{"compound": "Cd₃Ga₃Si₂SbO₁₄", "space_group": "P321, No. 150", "method": "r2SCAN0", "strong optical absorption onset E_onset at 10 μm⁻¹ [eV]": 6.138, "589 nm reflectivity [%]": 7.211, "index of refraction n for 589 nm light": 1.734, "optical extinction coefficient at a wavelength of 589 nm": 0.000, "index of refraction n for 193 nm light": 2.005, "optical extinction coefficient at a wavelength of 193 nm": 0.199}
{"compound": "bismuth trifluoride", "space_group": "P6₃/mmc, No. 194", "method": "PBEsol", "strong optical absorption onset E_onset at 10 μm⁻¹ [eV]": 5.238, "589 nm reflectivity [%]": 12.30, "index of refraction n for 589 nm light": 2.080, "optical extinction coefficient at a wavelength of 589 nm": 0.000, "index of refraction n for 193 nm light": 2.608, "optical extinction coefficient at a wavelength of 193 nm": 1.474, "experiment": "BiF3 (cubic, Fm-3m): refractive index 1.74 (at 589 nm)"}
{"compound": "Ni2In-type calcium hydride", "system": "initial space group Cmcm", "method": "PBEsol", "strong optical absorption onset E_onset at 10 μm⁻¹ [eV]": 2.244, "589 nm reflectivity [%]": 24.97, "index of refraction n for 589 nm light": 2.982, "optical extinction coefficient at a wavelength of 589 nm": 0.202, "index of refraction n for 193 nm light": 1.267, "optical extinction coefficient at a wavelength of 193 nm": 1.498}
{"compound": "mercury(II) cyanamide", "space_group": "P2₁/c, No. 14", "system": "-1.5% biaxial strain in (001), no Poisson relaxation", "method": "DD-r2SCANH", "strong optical absorption onset E_onset at 10 μm⁻¹ [eV]": 4.451, "589 nm reflectivity [%]": 13.32, "index of refraction n for 589 nm light": 2.150, "optical extinction coefficient at a wavelength of 589 nm": 0.000, "index of refraction n for 193 nm light": 2.003, "optical extinction coefficient at a wavelength of 193 nm": 1.108}
{"compound": "TlCuSe", "space_group": "P6₃/mmc, No. 194", "system": "in the KCuSe lattice", "method": "HSE12", "strong optical absorption onset E_onset at 10 μm⁻¹ [eV]": 2.288, "589 nm reflectivity [%]": 33.35, "index of refraction n for 589 nm light": 3.716, "optical extinction coefficient at a wavelength of 589 nm": 0.249, "index of refraction n for 193 nm light": 1.813, "optical extinction coefficient at a wavelength of 193 nm": 2.127}
{"compound": "AgBC₄P₄", "space_group": "P-43m, No. 215", "method": "r2SCAN", "strong optical absorption onset E_onset at 10 μm⁻¹ [eV]": 3.368, "589 nm reflectivity [%]": 15.08, "index of refraction n for 589 nm light": 2.270, "optical extinction coefficient at a wavelength of 589 nm": 0.000, "index of refraction n for 193 nm light": 1.005, "optical extinction coefficient at a wavelength of 193 nm": 0.405}
{"compound": "antimony trifluoride", "space_group": "P6₃/mmc, No. 194", "method": "HSE06", "strong optical absorption onset E_onset at 10 μm⁻¹ [eV]": 5.558, "589 nm reflectivity [%]": 10.11, "index of refraction n for 589 nm light": 1.932, "optical extinction coefficient at a wavelength of 589 nm": 0.000, "optical extinction coefficient at a wavelength of 193 nm": 0.865, "experiment": "SbF3 (Ama2): refractive index 1.629 (powder, at 589 nm, greatest principal value, grain immersion in white light)"}
{"compound": "GaAl4P4As", "space_group": "R3m", "system": "+1.2% shear strain between [0001] and [11-20]", "method": "PBEsol", "strong optical absorption onset E_onset at 10 μm⁻¹ [eV]": 2.937, "589 nm reflectivity [%]": 31.41, "index of refraction n for 589 nm light": 3.549, "optical extinction coefficient at a wavelength of 589 nm": 0.045, "index of refraction n for 193 nm light": 1.212, "optical extinction coefficient at a wavelength of 193 nm": 2.779}
{"compound": "magnesium germanium phosphide", "space_group": "I-42d, No. 122", "system": "(001) in-plane biaxial strain of +2%", "method": "HSE12", "strong optical absorption onset E_onset at 10 μm⁻¹ [eV]": 3.062, "589 nm reflectivity [%]": 26.47, "index of refraction n for 589 nm light": 3.119, "optical extinction coefficient at a wavelength of 589 nm": 0.000, "index of refraction n for 193 nm light": 2.100, "optical extinction coefficient at a wavelength of 193 nm": 2.537}
{"compound": "RbCO", "space_group": "I4/mmm", "method": "HSE06", "strong optical absorption onset E_onset at 10 μm⁻¹ [eV]": 5.565, "589 nm reflectivity [%]": 7.045, "index of refraction n for 589 nm light": 1.723, "optical extinction coefficient at a wavelength of 589 nm": 0.000, "index of refraction n for 193 nm light": 1.797, "optical extinction coefficient at a wavelength of 193 nm": 0.774}
{"compound": "wurtzite-stannite copper zinc silicon sulfide", "system": "[001] axis strained uniaxially by +0.75%", "method": "HSE06", "strong optical absorption onset E_onset at 10 μm⁻¹ [eV]": 4.183, "589 nm reflectivity [%]": 18.07, "index of refraction n for 589 nm light": 2.479, "optical extinction coefficient at a wavelength of 589 nm": 0.000, "index of refraction n for 193 nm light": 2.659, "optical extinction coefficient at a wavelength of 193 nm": 1.314}
{"compound": "cobalt(III) chloride", "space_group": "R-3, No. 148", "method": "AK13", "strong optical absorption onset E_onset at 10 μm⁻¹ [eV]": 1.938, "589 nm reflectivity [%]": 24.85, "index of refraction n for 589 nm light": 2.781, "optical extinction coefficient at a wavelength of 589 nm": 0.711, "index of refraction n for 193 nm light": 0.073, "optical extinction coefficient at a wavelength of 193 nm": 0.473}
{"compound": "Au4CdHgBr8", "space_group": "Amm2", "system": "on the lattice of Ag4CdHgBr8", "method": "r2SCAN", "strong optical absorption onset E_onset at 10 μm⁻¹ [eV]": 3.559, "589 nm reflectivity [%]": 15.85, "index of refraction n for 589 nm light": 2.322, "optical extinction coefficient at a wavelength of 589 nm": 0.035, "index of refraction n for 193 nm light": 1.644, "optical extinction coefficient at a wavelength of 193 nm": 1.242}
{"compound": "Ba2SrIn3Ge3H3", "space_group": "R3", "method": "r2SCAN", "strong optical absorption onset E_onset at 10 μm⁻¹ [eV]": 1.384, "589 nm reflectivity [%]": 46.27, "index of refraction n for 589 nm light": 4.676, "optical extinction coefficient at a wavelength of 589 nm": 1.610, "index of refraction n for 193 nm light": 0.858, "optical extinction coefficient at a wavelength of 193 nm": 1.803}
{"compound": "MgLiCuGeSTe₃", "space_group": "P1, No. 1", "method": "r2SCANh", "strong optical absorption onset E_onset at 10 μm⁻¹ [eV]": 2.026, "589 nm reflectivity [%]": 30.97, "index of refraction n for 589 nm light": 3.389, "optical extinction coefficient at a wavelength of 589 nm": 0.611, "index of refraction n for 193 nm light": 2.348, "optical extinction coefficient at a wavelength of 193 nm": 1.893}
{"compound": "tungsten thiotetrachloride", "space_group": "P-1, No. 2", "method": "r2SCAN+rVV10", "strong optical absorption onset E_onset at 10 μm⁻¹ [eV]": 2.298, "589 nm reflectivity [%]": 25.06, "index of refraction n for 589 nm light": 2.993, "optical extinction coefficient at a wavelength of 589 nm": 0.181, "index of refraction n for 193 nm light": 1.881, "optical extinction coefficient at a wavelength of 193 nm": 1.068}
{"compound": "1T-tin diselenide", "method": "PBEsol", "strong optical absorption onset E_onset at 10 μm⁻¹ [eV]": 1.397, "589 nm reflectivity [%]": 39.55, "index of refraction n for 589 nm light": 3.969, "optical extinction coefficient at a wavelength of 589 nm": 1.254, "index of refraction n for 193 nm light": 1.242, "optical extinction coefficient at a wavelength of 193 nm": 2.442, "experiment": "refractive index 2.88 (at 589 nm, least principal value)"}
{"compound": "Pb3CdSe4", "space_group": "Amm2", "system": "at 4 GPa", "method": "HSE06", "strong optical absorption onset E_onset at 10 μm⁻¹ [eV]": 1.845, "589 nm reflectivity [%]": 49.37, "index of refraction n for 193 nm light": 1.202, "optical extinction coefficient at a wavelength of 193 nm": 2.032}
{"compound": "Li₂LaYS₄", "space_group": "I-4m2, No. 119", "method": "HSE06", "strong optical absorption onset E_onset at 10 μm⁻¹ [eV]": 3.762, "589 nm reflectivity [%]": 17.37, "index of refraction n for 589 nm light": 2.429, "optical extinction coefficient at a wavelength of 589 nm": 0.000, "index of refraction n for 193 nm light": 2.316, "optical extinction coefficient at a wavelength of 193 nm": 1.416}
{"compound": "cubic antiperovskite Ca3GeO", "space_group": "Pm-3m", "system": "at 4 GPa", "method": "LAK", "strong optical absorption onset E_onset at 10 μm⁻¹ [eV]": 1.158, "589 nm reflectivity [%]": 32.72, "index of refraction n for 589 nm light": 3.196, "optical extinction coefficient at a wavelength of 589 nm": 1.182, "index of refraction n for 193 nm light": 1.141, "optical extinction coefficient at a wavelength of 193 nm": 1.566}
{"compound": "Mg₅HgS₄Se₂", "space_group": "P3m1, No. 156", "method": "MGGAC", "strong optical absorption onset E_onset at 10 μm⁻¹ [eV]": 4.222, "589 nm reflectivity [%]": 13.84, "index of refraction n for 589 nm light": 2.184, "optical extinction coefficient at a wavelength of 589 nm": 0.001, "index of refraction n for 193 nm light": 2.900, "optical extinction coefficient at a wavelength of 193 nm": 0.868}
{"compound": "Ga3Al2P4Sb", "space_group": "R3m", "system": "-0.75% biaxial strain in the (11-20) plane", "method": "r2SCAN", "strong optical absorption onset E_onset at 10 μm⁻¹ [eV]": 2.641, "589 nm reflectivity [%]": 31.67, "index of refraction n for 589 nm light": 3.572, "optical extinction coefficient at a wavelength of 589 nm": 0.079, "index of refraction n for 193 nm light": 1.505, "optical extinction coefficient at a wavelength of 193 nm": 2.793}
{"compound": "TiZrO₄", "space_group": "C2/m, No. 12", "system": "[001] axis strained uniaxially by -3%", "method": "HSE06", "strong optical absorption onset E_onset at 10 μm⁻¹ [eV]": 5.002, "589 nm reflectivity [%]": 12.94, "index of refraction n for 589 nm light": 2.124, "optical extinction coefficient at a wavelength of 589 nm": 0.000, "index of refraction n for 193 nm light": 2.138, "optical extinction coefficient at a wavelength of 193 nm": 1.234, "experiment": "TiZrO4 (Pbcn): refractive index 2.2 (film, at 500 nm)"}
{"compound": "RhSnS", "space_group": "P21/c", "method": "HSE06", "strong optical absorption onset E_onset at 10 μm⁻¹ [eV]": 1.201, "589 nm reflectivity [%]": 46.43, "index of refraction n for 589 nm light": 4.473, "optical extinction coefficient at a wavelength of 589 nm": 1.856, "index of refraction n for 193 nm light": 1.497, "optical extinction coefficient at a wavelength of 193 nm": 2.100}
{"compound": "AgP₃O₈", "space_group": "C2/m, No. 12", "method": "SCAN+rVV10", "strong optical absorption onset E_onset at 10 μm⁻¹ [eV]": 6.713, "589 nm reflectivity [%]": 7.174, "index of refraction n for 589 nm light": 1.732, "optical extinction coefficient at a wavelength of 589 nm": 0.000, "index of refraction n for 193 nm light": 1.999, "optical extinction coefficient at a wavelength of 193 nm": 0.083}
{"compound": "SrBi₂O₆", "space_group": "P-31m, No. 162", "method": "evGW0@PBEsol", "strong optical absorption onset E_onset at 10 μm⁻¹ [eV]": 3.666, "589 nm reflectivity [%]": 11.92, "index of refraction n for 589 nm light": 2.054, "optical extinction coefficient at a wavelength of 589 nm": 0.000, "index of refraction n for 193 nm light": 2.065, "optical extinction coefficient at a wavelength of 193 nm": 0.562}
{"compound": "Hg₃MgS₂Se₂", "space_group": "Cmm2, No. 35", "method": "PBEsol", "strong optical absorption onset E_onset at 10 μm⁻¹ [eV]": 1.841, "589 nm reflectivity [%]": 31.15, "index of refraction n for 589 nm light": 3.349, "index of refraction n for 193 nm light": 2.221, "optical extinction coefficient at a wavelength of 193 nm": 1.629}
{"compound": "SnGe₃Se₃Te", "space_group": "Amm2, No. 38", "method": "HSE06", "strong optical absorption onset E_onset at 10 μm⁻¹ [eV]": 1.149, "589 nm reflectivity [%]": 61.89, "index of refraction n for 589 nm light": 5.392, "optical extinction coefficient at a wavelength of 589 nm": 3.967, "index of refraction n for 193 nm light": 1.242, "optical extinction coefficient at a wavelength of 193 nm": 1.857}
{"compound": "PtGe₂O₄", "space_group": "P2₁/c, No. 14", "method": "evGW@r2SCAN", "strong optical absorption onset E_onset at 10 μm⁻¹ [eV]": 3.185, "589 nm reflectivity [%]": 19.57, "index of refraction n for 589 nm light": 2.587, "optical extinction coefficient at a wavelength of 589 nm": 0.001, "index of refraction n for 193 nm light": 2.491, "optical extinction coefficient at a wavelength of 193 nm": 1.029}
{"compound": "wurtzite GaAs", "space_group": "P63mc", "method": "r2SCAN", "strong optical absorption onset E_onset at 10 μm⁻¹ [eV]": 2.386, "589 nm reflectivity [%]": 34.72, "index of refraction n for 589 nm light": 3.853, "optical extinction coefficient at a wavelength of 589 nm": 0.244, "index of refraction n for 193 nm light": 1.357, "optical extinction coefficient at a wavelength of 193 nm": 2.845, "experiment": "GaAs (zincblende, F-43m): refractive index 3.3 (300 K)"}
{"compound": "barium hexafluorozirconate", "space_group": "Fm-3m, No. 225", "system": "(110) in-plane biaxial strain of -1.5%", "method": "r2SCAN", "strong optical absorption onset E_onset at 10 μm⁻¹ [eV]": 8.112, "589 nm reflectivity [%]": 2.627, "index of refraction n for 589 nm light": 1.387, "optical extinction coefficient at a wavelength of 589 nm": 0.000, "index of refraction n for 193 nm light": 1.527, "optical extinction coefficient at a wavelength of 193 nm": 0.000}
{"compound": "manganese gallium selenide", "space_group": "I-4, No. 82", "system": "+1% [001] uniaxial strain, lateral dimensions fixed", "method": "PBEsol", "strong optical absorption onset E_onset at 10 μm⁻¹ [eV]": 2.213, "589 nm reflectivity [%]": 32.89, "index of refraction n for 589 nm light": 3.666, "optical extinction coefficient at a wavelength of 589 nm": 0.281, "index of refraction n for 193 nm light": 1.864, "optical extinction coefficient at a wavelength of 193 nm": 1.987}